Computed values

When CuNi₂Co₂ [Immm, #71] is calculated with EAM (force field), the volume is 11 Å³ per atom. When Cu₄Pt [R3̄m, #166] is calculated with PBEsol (remark: without LO-TO splitting), the highest zone-center phonon frequency is 265 cm⁻¹. When a neutral vacant In site (site 1 of 7) in ordered In₀.₈₇₅Ga₀.₁₂₅N [P3m1, #156] (48-atom supercell) is calculated with PBEsol, the mean outward shift of the defect site's first shell of neighbours is 0.181 Å and the largest shift of a host atom is 0.193 Å. We ran PBE+D4 on the (112̄0) face of CSi₃ [R3m, #160] (t_film = 10.0 Å) (remark: doubtful: it includes the strain energy of another functional's geometry) and found that its surface energy is 1.1 J/m². When a 2D slab of Td-WTe₂ (number of layers: 1) is calculated with LDA, the work function is 4.5 eV. As measured, WTe2 (Pmn21) has a work function of 4.9 eV ((001) face, laser ARPES). When the (001) face of scheelite-type MoCaO₄ [I4₁/a, #88] (t_film = 11.6 Å) is calculated with PBEsol (remark: doubtful: it includes the strain energy of another functional's geometry), the surface energy is 0.5 J/m². When substitutional Bi on the Te site in Ca₃CTe [Pm3̄m, #221] (sublattice concentration 1/7) is calculated with PBEsol, the computed gap between filled and empty levels is 0.000 eV. We ran PBEsol on GaScMgO₄ [R3m, #160] (remark: without LO-TO splitting) and found that its highest zone-center phonon frequency is 664 cm⁻¹. We ran LDA on a 2D slab of monoclinic GeP (thickness of 2 layers) and found that its electron affinity is 4.4 eV. When ordered Ta₀.₅Nb₀.₅N [Imm2, #44] is calculated with PBE, the density of states within about 0.4 eV of the Fermi level is 0.089 states/eV per atom. When the (010) face of CuAl [P2₁/m, #11] (t_film = 8.1 Å) is calculated with PBEsol, the work function is 4.3 eV. We ran PBE on substitutional F on the O site (site 2 of 5) in monoclinic Sc₂O₃ (sublattice concentration 1/18) and found that its lattice constant a is 13.37 Å, its lattice constant b is 3.200 Å, its lattice constant c is 8.082 Å, its mean distance from the doped site to its 4 nearest neighbours is 2.312 Å and its change in volume per atom is 0.503 %. We ran r2SCAN on chalcopyrite InCuS₂ and found that its formation energy is -0.6 eV per atom. As measured, it has a formation enthalpy of -222 kJ/mol (give or take 0.034, from 902 to 1,110 K, by Knudsen-cell mass spectrometry). We ran HSE06@PBE on the (001) face of ordered Ge₀.₅Si₀.₅O₂ [P2₁/c, #14] (t_film = 4.7 Å) and found that its ionization potential is 9.5 eV. When a 2D slab of SnTiHf₂S₈ [Pm, #6] (number of layers: 1) is calculated with HSE03, the ionization potential is 6.8 eV. We ran r2SCAN on the (100) face of ordered Sn₀.₂₅Si₀.₇₅ [C2/m, #12] (slab thickness 13.2 Å, H-passivated) and found that its electron affinity is 3.7 eV. When Sb substituting for Te in BeTe [F-43m] (1 in 16) is calculated with r2SCAN (remark: doubtful), the substitution energy is 1.9 eV. When the (001) face of CrMoSiGe [P2₁, #4] (t_film = 4.8 Å) is calculated with PBE, the spin polarisation near the Fermi level is 35.86 % and the largest spin moment on one atom is 1.637 μB. When MgAg3 [I4/mmm] is calculated with PBE+D3(BJ), the density of states within about 0.4 eV of the Fermi level is 0.275 states/eV per atom. When the (100) surface of Pb3Se2Te [Immm] (4.5 Å film) is calculated with PW91, the ionization potential is 4.5 eV. When a 2D slab of PtSnS₂Se₂ [C2/m, #12] (thickness of 3 layers) is calculated with LDA, the ionization potential is 5.5 eV. When the (110) face of ordered Hf₀.₅Zr₀.₅C [P4/mmm, #123] (t_film = 9.3 Å) is calculated with PBE (remark: doubtful: it includes the strain energy of another functional's geometry), the surface energy is 1.7 J/m². When TiSe₂ [C2/m, #12] is calculated with PBE+D3(BJ), the computed band gap is 0.0 eV. Experiment gives TiSe2 (1T, normal state (1x1x1), P-3m1) a band gap of 0.07 eV (300 K, earlier equilibrium experiments). We ran WC on the (010) face of SnSi₂ [Imm2, #44] (slab thickness 18.6 Å, H-passivated) and found that its electron affinity is 3.9 eV. We ran PBE on a 2D slab of VZrHfSe₆ and found that its work function is 5.5 eV. We ran LDA on neutral antisite Ag on the In sublattice in InAgTi₂ [P4mm, #99] (32-atom supercell) and found that its mean outward shift of the defect site's first shell of neighbours is -0.031 Å and its largest shift of a host atom is 0.151 Å. When TiWCo4 [P-6m2] is calculated with PBE, the lattice constant a is 4.711 Å, the lattice constant c is 7.614 Å, the density is 10.61 g/cm³, the mean distance to the nearest neighbour is 2.451 Å and the mean distance from W to its 16 nearest neighbours is 2.776 Å. We ran PBE on Ca₂F₃Cl [R3m, #160] and found that its lattice constant a is 3.895 Å, its lattice constant c is 23.81 Å, its density is 2.749 g/cm³, its mean distance to the nearest neighbour is 2.380 Å and its shortest distance between two atoms is 2.256 Å. We ran PBEsol+D3(BJ)+SOC on ordered InSe₀.₅S₀.₅ [P6₃mc, #186] (remark: doubtful: it includes the strain energy of another functional's geometry) and found that its formation energy is -0.5 eV per atom. When ordered TaAs₀.₂₅P₀.₇₅ [C2, #5] is calculated with HSE06+D3(BJ)-ATM (remark: doubtful: it includes the strain energy of another functional's geometry), the energy of mixing from TaAs and TaP in the I41md structure is 12.14 meV/atom. When the (110) face of NiPtSi₂ [P4mm, #99] (t_film = 6.9 Å) is calculated with LDA, the mean distance to the nearest neighbour is 2.338 Å, the distance between the film's outermost nuclei is 4.722 Å and the shortest distance between two atoms is 2.285 Å. When CuNi [Pm3̄m, #221] is calculated with PBE, the mean Fermi velocity is 2.071 10⁵ m/s and the largest spin moment on one atom is 0.102 μB.